Simulation summary

When a two-dimensional structure of orthorhombic CuGeO3 (thickness of 2 layers) is calculated with LDA+U (remark: not the ground state), the net moment is 0.2 μB per atom. We ran PBEsol on the (101) surface of Fe2PtPdNi2 (P4/mmm) (5.1 Å film) and found that its net moment is 1.3 μB per atom. When Co3PdNi2 (P-6m2) is calculated with vdW-DF2, the net moment is 1.1 μB per atom. We ran PBEsol on the (100) surface of Hf2WTiO8 (Cmm2) (10.0 Å film) and found that its net moment is 0.2 μB per atom. We ran PBEsol on the (010) surface of W2Mo2Co (Cm) (4.7 Å film) and found that its net moment is 0.1 μB per atom. We ran HSE12 on Ca2CuF8 (C2/m) and found that its net moment is 0.1 μB per atom. We ran HSE06 on the (100) facet of GdAu2Si2 (I4/mmm) (8.5 Å thin film) and found that its net moment is 1.5 μB per atom. We ran PBEsol on the (001) surface of MnSb2 (Pa-3) (6.5 Å film) and found that its net moment is 0.8 μB per atom. When the (001) surface of FePt2 (I41/amd) (5.7 Å film) is calculated with HSE06, the net moment is 1.4 μB per atom. When HfNbMn2 (Fm-3m) is calculated with PBEsol, the net moment is 0.1 μB per atom. When the (11-20) facet of RuNi3Cu2 (P3m1) (5.1 Å thin film) is calculated with PBEsol, the net moment is 0.3 μB per atom. We ran r2SCAN on a (100) slab of RhPt2Zn (~8 Å thick ({110} of the parent tetragonal lattice)) and found that its net moment is 0.1 μB per atom. When MgMnBi2S4Cl2 (C2/m) is calculated with HSE06 (remark: not the ground state), the net moment is 0.5 μB per atom. We ran PBEsol on the (001) facet of NiAu (P4/nmm) (6.9 Å thin film) and found that its net moment is 0.3 μB per atom. We ran r2SCAN on CoNi2Al2 (R-3m) and found that its net moment is 0.2 μB per atom. When cubic SrRuO3 is calculated with HSE06, the net moment is 0.4 μB per atom. In the lab, SrRuO3 (Pnma) shows a saturation moment per atom of 0.32 μB. We ran r2SCAN on MnPd2Sn (Fm-3m) and found that its net moment is 1.1 μB per atom. Experimentally, it has a saturation moment per atom of 1.058 μB (saturation magnetisation). When Mn2Rh4AlSi (P4/mmm) is calculated with r2SCAN, the net moment is 1.1 μB per atom. When the (100) facet of MnPtCu2 (I4/mmm) (7.4 Å thin film) is calculated with r2SCAN+rVV10, the net moment is 1.2 μB per atom. When VOF (P4_12_12) is calculated with WC, the net moment is 0.7 μB per atom. We ran HISS on the (100) facet of NaLi2CrO4 (I-42m) (7.5 Å thin film) and found that its net moment is 0.1 μB per atom. We ran PBEsol+SOC on NdCoAsO (P4/nmm) and found that its net moment is 0.7 μB per atom. When the (110) facet of BaRu2O8 (C2/m) (14.1 Å thin film) is calculated with PBEsol, the net moment is 0.2 μB per atom. When the (11-20) facet of PdCo2NiGe2 (P3m1) (6.0 Å thin film) is calculated with r2SCAN, the net moment is 0.5 μB per atom.